RbNaSrBr$_{4}$ [#74]; r2SCAN meta-GGA; magnetic moment: 0.0 μB per atom
V$_{2}$Os$_{3}$Si [#164]; r2SCAN meta-GGA; magnetic moment: 0.0 μB per atom
Na$_{4}$LiFeF$_{8}$ [#65]; r2SCAN+U (remark: the magnetic order is undecided); magnetic moment: 0.4 μB per atom
SrCaSn$_{2}$N$_{4}$ [#166]; r2SCAN+rVV10; magnetic moment: 0.0 μB per atom
MnTiO4 [I41md]; PBE+U; magnetic moment: 0.5 μB per atom
LuMg$_{2}$TaN$_{4}$ [#15]; r2SCAN meta-GGA; magnetic moment: 0.0 μB per atom
LaBiO$_{2}$Te [#63]; r2SCAN+rVV10; magnetic moment: 0.0 μB per atom
Rb$_{3}$Mn$_{2}$F$_{9}$ [#5]; r2SCAN+U (remark: the magnetic order is undecided); magnetic moment: 0.6 μB per atom
RbH$_{3}$S$_{2}$ [#36]; r2SCAN+D3; magnetic moment: 0.0 μB per atom
AuTeI [#14]; GGA-PBE; magnetic moment: 0.0 μB per atom
K$_{2}$MnSe$_{2}$ [#72]; GGA-PBE; magnetic moment: 0.0 μB per atom
B2 NaF; r2SCAN meta-GGA; magnetic moment: 0.0 μB per atom
NaAg$_{2}$F$_{6}$ [#1]; r2SCAN meta-GGA; magnetic moment: 0.0 μB per atom
Bi$_{2}$Sn$_{2}$Se$_{2}$S$_{3}$ [#164]; r2SCAN+rVV10; magnetic moment: 0.0 μB per atom
double perovskite Ba2NiMoO6 [Fm-3m]; GGA-PBE; magnetic moment: 0.0 μB per atom
RbMnTiO$_{4}$ [#12]; r2SCAN+U+rVV10; magnetic moment: 0.0 μB per atom
Fe$_{3}$CoRh$_{4}$ [#229]; r2SCAN meta-GGA; magnetic moment: 2.0 μB per atom
Mg5Mn2O8 [Immm]; r2SCAN+U; magnetic moment: 0.0 μB per atom
Eu3BiN [Pm-3m]; r2SCAN meta-GGA; magnetic moment: 4.2 μB per atom
inverse spinel MgIn$_{2}$S$_{4}$ [#74]; r2SCAN meta-GGA; magnetic moment: 0.0 μB per atom
NaTiO(BO3) [P-6c2]; r2SCAN meta-GGA; magnetic moment: 0.0 μB per atom
Ba2MgReO6 [Fm-3m]; GGA-PBE; magnetic moment: 0.1 μB per atom; vs expt.: saturation moment per atom 0.0307 μB (2 K, magnetometry at 7 T along the easy [110] axis)
LiMgNbRu [F-43m]; r2SCAN meta-GGA; magnetic moment: 0.0 μB per atom
AgSbTe [#62]; r2SCAN+rVV10; magnetic moment: 0.0 μB per atom
VB$_{3}$O$_{6}$ [#2]; r2SCAN+U; magnetic moment: 0.0 μB per atom
BiI3-type DyI$_{3}$; rev-vdW-DF2 (remark: 4f moments left out); magnetic moment: 0.0 μB per atom
CoMn2O4 [P2/m]; r2SCAN+rVV10; magnetic moment: 0.1 μB per atom; vs expt.: CoMn2O4 (spinel): saturation moment per atom 0.014 μB (4 K)
LuIrBi [#216]; GGA-PBE; magnetic moment: 0.0 μB per atom
Lu$_{3}$SeSF$_{5}$ [#186]; r2SCAN+rVV10; magnetic moment: 0.0 μB per atom
LaCu$_{4}$Zn$_{2}$ [#139]; r2SCAN meta-GGA; magnetic moment: 0.0 μB per atom
EuAu$_{4}$Cd$_{2}$ [#139]; r2SCAN meta-GGA; magnetic moment: 1.0 μB per atom
Sn$_{5}$Ge$_{2}$As$_{2}$Te$_{10}$ [#8]; r2SCAN+rVV10; magnetic moment: 0.0 μB per atom